Computed values

compound	symmetry	case	functional	result	experiment
Ge2SbAlTe5	P3m1	-	rev-vdW-DF2	lattice constant a 4.186 Å; lattice constant c 16.86 Å; density 6.048 g/cm³; mean distance to the nearest neighbour 2.911 Å	-
Li-Ca-Zn-Cd compound Li2Ca4ZnCd	R-3m	-1.5% biaxial strain in the (0001) plane	DFT (PBEsol)	lattice constant a 5.251 Å; lattice constant c 26.41 Å; density 2.780 g/cm³; mean distance to the nearest neighbour 3.197 Å; shortest distance from Ca to its first shell of neighbours 3.180 Å; longest distance from Ca to its first shell of neighbours 3.745 Å	-
CrTaC2	P4/mmm	-	DFT (PBEsol)	lattice constant a 3.055 Å; lattice constant c 4.294 Å; density 10.65 g/cm³; mean distance to the nearest neighbour 2.147 Å	-
MgZn3O4 (magnesium zinc oxide)	P3m1	-0.75% biaxial strain in the (10-10) plane	DFT (PBE)	lattice constant a 3.306 Å; lattice constant c 20.88 Å; density 4.817 g/cm³; mean distance to the nearest neighbour 1.994 Å; shortest distance from O to its first shell of neighbours 1.981 Å; longest distance from O to its first shell of neighbours 2.012 Å	-
BaAl2ZrO6	P4/mmm	at 10 GPa	DFT (PBEsol)	lattice constant a 3.691 Å; lattice constant c 7.340 Å; density 6.286 g/cm³; mean distance to the nearest neighbour 1.972 Å; shortest distance from O to its first shell of neighbours 1.791 Å; longest distance from O to its first shell of neighbours 1.879 Å	-
YRe2SiC	Cmcm	+1% uniaxial strain along [001]	DFT (r2SCAN)	lattice constant a 3.925 Å; lattice constant b 10.84 Å; lattice constant c 7.329 Å; density 10.68 g/cm³; mean distance to the nearest neighbour 2.206 Å; shortest distance from Si to its first shell of neighbours 2.477 Å	-
beta-Si3N4	P6_3/m	+0.75% biaxial strain in the (0001) plane	DFT (PBE)	lattice constant a 7.718 Å; lattice constant c 2.917 Å; density 3.096 g/cm³; mean distance to the nearest neighbour 1.752 Å; shortest distance from N to its first shell of neighbours 1.752 Å; longest distance from N to its first shell of neighbours 1.757 Å	unstrained Si3N4 (β, P63/m): a = 7.607, c = 2.911 Å (ceramic, sintered with BeO and MgO additions, X-ray diffraction), density = 3190 kg/m³, or 3.19 g/cm³ (theoretical pore-free density)
GeSi3O8	C2	-1.2% biaxial strain in the (001) plane	DFT (r2SCAN)	lattice constant a 6.983 Å; lattice constant b 6.978 Å; lattice constant c 6.922 Å; density 2.805 g/cm³; mean distance to the nearest neighbour 1.626 Å; shortest distance from O to its first shell of neighbours 1.611 Å	-
MgCoO2	Pmc21	-1.5% biaxial strain in the (001) plane	DFT (PBEsol)	lattice constant a 3.188 Å; lattice constant b 5.468 Å; lattice constant c 5.232 Å; density 4.196 g/cm³; mean distance to the nearest neighbour 1.940 Å; shortest distance from O to its first shell of neighbours 1.936 Å	-
Se	P3_121	-	PBE+D3(BJ)	lattice constant a 4.061 Å; lattice constant c 5.134 Å; density 5.365 g/cm³; mean distance to the nearest neighbour 2.444 Å; shortest distance from Se to its first shell of neighbours 2.444 Å; longest distance from Se to its first shell of neighbours 2.444 Å	a = 4.36 Å (hexagonal, 298 K), density = 4.819 g/cm³
V2RuCoSi2	Pmn21	-	DFT (PBE)	lattice constant a 3.681 Å; lattice constant b 6.029 Å; lattice constant c 6.999 Å; density 6.802 g/cm³; mean distance to the nearest neighbour 2.381 Å; shortest distance from V to its first shell of neighbours 2.534 Å	-
SrHfBi2Sb2 (strontium hafnium bismuth antimonide)	Aem2	+1.5% biaxial strain in the (100) plane	DFT (PBEsol)	lattice constant a 18.37 Å; lattice constant b 6.290 Å; lattice constant c 6.164 Å; density 8.650 g/cm³; mean distance to the nearest neighbour 3.054 Å; shortest distance from Sr to its first shell of neighbours 3.346 Å	-
Si2CO6	C2	at 2.5 GPa	DFT (PBEsol)	lattice constant a 7.484 Å; lattice constant b 4.793 Å; lattice constant c 5.051 Å; density 3.010 g/cm³; mean distance to the nearest neighbour 1.485 Å; shortest distance from O to its first shell of neighbours 1.384 Å	-
Ga5AsSb4	Imm2	+1.5% uniaxial strain along [100]	DFT (PBE)	lattice constant a 4.410 Å; lattice constant b 21.65 Å; lattice constant c 6.057 Å; density 5.229 g/cm³; mean distance to the nearest neighbour 2.621 Å; shortest distance from Sb to its first shell of neighbours 2.679 Å	-
CuAlNBr	I2_12_12_1	+0.8% biaxial strain in the (001) plane	DFT (PBEsol)	lattice constant a 4.875 Å; lattice constant b 4.933 Å; lattice constant c 10.88 Å; density 4.684 g/cm³; mean distance to the nearest neighbour 2.023 Å; shortest distance from N to its first shell of neighbours 1.835 Å	-
Pd2Ge (palladium germanide)	P6_3/mmc	at 5 GPa	DFT (PBEsol)	lattice constant a 4.242 Å; lattice constant c 5.487 Å; density 11.09 g/cm³; mean distance to the nearest neighbour 2.547 Å; shortest distance from Ge to its first shell of neighbours 2.449 Å; longest distance from Ge to its first shell of neighbours 2.807 Å	Pd2Ge (Fe2P type, P-62m) at ambient pressure: density = 10.69 g/cm³ (X-ray density)
Sn3S2Se4	P3m1	-0.75% uniaxial strain along [1-100]	r²SCAN+D3(BJ)	lattice constant a 3.751 Å; lattice constant c 18.42 Å; density 5.418 g/cm³; mean distance to the nearest neighbour 2.645 Å; shortest distance from Sn to its first shell of neighbours 2.595 Å; longest distance from Sn to its first shell of neighbours 2.699 Å	-
K2MgF2Cl2	I4/mmm	-	DFT (PBEsol)	lattice constant a 5.079 Å; lattice constant c 12.48 Å; density 2.182 g/cm³; mean distance to the nearest neighbour 2.238 Å	-
Ti4NbN5 (titanium niobium nitride)	C2/m	+1% uniaxial strain along [100]	DFT (PBE)	lattice constant a 10.16 Å; lattice constant b 3.015 Å; lattice constant c 7.440 Å; density 5.953 g/cm³; mean distance to the nearest neighbour 2.116 Å; shortest distance from Nb to its first shell of neighbours 2.181 Å	-
YRu3SnSi (yttrium ruthenium tin silicide)	P-6m2	+3.6% biaxial strain in the (0001) plane	DFT (PBE)	lattice constant a 5.874 Å; lattice constant c 3.779 Å; density 7.926 g/cm³; mean distance to the nearest neighbour 2.641 Å; shortest distance from Ru to its first shell of neighbours 2.458 Å; longest distance from Ru to its first shell of neighbours 3.150 Å	-
SnSi4C5	R3m	-1.6% uniaxial strain along [0001]	DFT (PBE)	lattice constant a 3.198 Å; lattice constant c 38.81 Å; density 4.218 g/cm³; mean distance to the nearest neighbour 1.895 Å; shortest distance from Si to its first shell of neighbours 1.841 Å; longest distance from Si to its first shell of neighbours 1.941 Å	-
moschelite (HgI)	I4/mmm	-	r²SCAN+D3(BJ)	lattice constant a 4.933 Å; lattice constant c 11.77 Å; density 7.593 g/cm³; mean distance to the nearest neighbour 2.697 Å	a = 4.93, c = 11.63 Å (HgCl type), density = 7.7 g/cm³ (tetragonal, 298 K)
simple cubic Sn	-	at 0.5 GPa	DFT (PBE)	lattice constant a 3.080 Å; density 6.745 g/cm³; mean distance to the nearest neighbour 3.080 Å; shortest distance from Sn to another atom 3.080 Å	Sn (β (white), I41/amd) at ambient pressure: density = 7.31 g/cm³ (293 K)
SnGeSi	Cm	-0.8% biaxial strain in the (001) plane	DFT (PBE)	lattice constant a 13.81 Å; lattice constant b 4.173 Å; lattice constant c 5.983 Å; density 4.666 g/cm³; mean distance to the nearest neighbour 2.470 Å; shortest distance from Si to its first shell of neighbours 2.352 Å	-
W3Mo2	C2/m	-	DFT (PBE)	lattice constant a 13.11 Å; lattice constant b 4.489 Å; lattice constant c 2.752 Å; density 15.40 g/cm³; mean distance to the nearest neighbour 2.749 Å; β of the conventional cell 98.03 °	-
InGaAl2Sb4 (indium gallium aluminum antimonide)	P-4m2	+1% uniaxial strain along [110]	DFT (PBE)	lattice constant a 4.490 Å; lattice constant c 12.60 Å; density 4.744 g/cm³; mean distance to the nearest neighbour 2.726 Å; shortest distance from Ga to its first shell of neighbours 2.715 Å; longest distance from Ga to its first shell of neighbours 2.715 Å	-
GdFe4B4	P42/n	-	PBE+U	lattice constant a 6.984 Å; lattice constant c 3.812 Å	-
TlBiS2 (thallium bismuth sulfide)	R-3m	-	DFT (r2SCAN)	lattice constant a 4.121 Å; lattice constant c 22.27 Å; density 7.261 g/cm³; mean distance to the nearest neighbour 2.937 Å	a = 4.104, c = 21.872 Å (295 K, diffraction)
FeNiSi2	P21	+2% uniaxial strain along [100]	DFT (PBE)	lattice constant a 4.543 Å; lattice constant b 4.447 Å; lattice constant c 4.440 Å; density 6.321 g/cm³; mean distance to the nearest neighbour 2.310 Å; shortest distance from Si to its first shell of neighbours 2.291 Å	-
Co-Pd compound CoPd	P-6m2	+1.2% uniaxial strain along [11-20]	DFT (PBEsol)	lattice constant a 2.651 Å; lattice constant c 4.176 Å; density 10.72 g/cm³; mean distance to the nearest neighbour 2.592 Å; shortest distance from Pd to its first shell of neighbours 2.592 Å; longest distance from Pd to its first shell of neighbours 2.684 Å	-
M'-YTaO4	P2/c	+2% biaxial strain in the (100) plane	DFT (PBEsol)	lattice constant a 5.038 Å; lattice constant b 5.530 Å; lattice constant c 5.392 Å; density 7.434 g/cm³; mean distance to the nearest neighbour 1.984 Å; shortest distance from O to its first shell of neighbours 1.878 Å	YTaO4 (M' monoclinic, P2/c): density = 7.55 g/cm³ (lightly doped phosphor); YTaO4 (P2/c): a = 5.108 Å (powder XRD, on the paper's own axes)
Co3Ni3Sb2 (cobalt nickel antimonide)	P4mm	-	DFT (PBEsol)	lattice constant a 3.662 Å; lattice constant c 7.314 Å; density 10.10 g/cm³; mean distance to the nearest neighbour 2.575 Å; shortest distance from Co to its first shell of neighbours 2.564 Å; longest distance from Co to its first shell of neighbours 2.596 Å	-